First-principles data

Ba2SrCl6 [P-62m] (on the lattice of Ba2SrBr6) was studied in HSE06, where its calculated minimum direct energy gap equals 5.651 eV.

Within r2SCAN, C₅H₅BrClN [Pca2₁] is found to have a calculated minimum direct energy gap of 3.150 eV.

Within LDA, Ga4Al3Sb4As3 [Imm2] is found to have a calculated minimum direct energy gap of 0.510 eV.

Within rVV10, C₃₄H₂₆ [P1̄] (at 1 GPa) is found to have a calculated minimum direct energy gap of 1.791 eV.

SiH₈ [I4̄m2] (at 0.5 GPa) was studied in evGW@r2SCAN, where its calculated minimum direct energy gap equals 12.32 eV.

Within DD-RSH-CAM, Bi₂Si₃O₉ [P6₃/m] (at 4 GPa) is found to have a calculated minimum direct energy gap of 6.348 eV.

Within evGW0@r2SCAN, SnZnNa₂Cl₆ [R3] (with the lattice vectors of Na₂CdSnCl₆) is found to have a calculated minimum direct energy gap of 5.286 eV.

C₃H₃N₇S₃ [P1̄] was studied in revPBE0, where its calculated minimum direct energy gap equals 2.479 eV.

Within PBEsol, Ag₂BeSiTeSe₃ [P1] is found to have a calculated minimum direct energy gap of 1.103 eV.

CuBaPS₄ [I4̄] (ε_biax = +1.5% in the (001) plane) was studied in r2SCAN, where its calculated minimum direct energy gap equals 2.407 eV.

HgYCsSe₃ [Cmcm] (-0.75% uniaxial strain parallel to [010]) was studied in rSCAN, where its calculated minimum direct energy gap equals 1.843 eV. Measurements on unstrained HgYCsSe3 (Cmcm) find a band gap of 2.54 eV (single crystal, (001) face, single-crystal optical absorption).

ScCs₃Br₆ [Fm3̄m] was studied in r2SCAN, where its calculated minimum direct energy gap equals 3.830 eV.

ordered MgS₀.₂₅Se₀.₇₅ [Pmm2] was studied in GLLB-SC, where its calculated minimum direct energy gap equals 5.066 eV.

RbKAgSb [P-6m2] was studied in HSE06, where its calculated minimum direct energy gap equals 0.287 eV.

Within AM05, PbRb₂Te₂ [Ibam] (ε_biax = +1.5% in the (001) plane) is found to have a calculated minimum direct energy gap of 1.588 eV.

Within PBEsol, SrN₆ [P2₁/m] (+0.5% uniaxial strain parallel to [100]) is found to have a calculated minimum direct energy gap of 3.851 eV.

Within PBE0, SnTiBa₂O₆ [P4/mmm] is found to have a calculated minimum direct energy gap of 4.270 eV.

C9H5N [P-1] (at 2 GPa) was studied in RS-DDH, where its calculated minimum direct energy gap equals 4.856 eV.

SnY₂Te₄ [Cm] (at 2 GPa) was studied in revM06, where its calculated minimum direct energy gap equals 2.331 eV.

Within r2SCAN+D3(BJ), LiO₂Br [P4₂/ncm] (ε_biax = +1.2% in the (001) plane) is found to have a calculated minimum direct energy gap of 2.032 eV.

TiMgCl₆ [R3̄] was studied in evGW0@r2SCAN, where its calculated minimum direct energy gap equals 4.607 eV.

ScGaO₃ [Cmcm] was studied in HSE06, where its calculated minimum direct energy gap equals 5.320 eV.

Within HSE06, IrSbTe [P2₁3] (ε_biax = +2% in the (111) plane) is found to have a calculated minimum direct energy gap of 1.572 eV, a harmonic mean of the directional hole effective masses of 0.258 m_e and a half-trace of the in-plane stress tensor (compression negative) of 5.024 GPa.

Within DSH, ordered Al₀.₂₅Ga₀.₇₅SBr [Cm] is found to have a calculated minimum direct energy gap of 4.682 eV.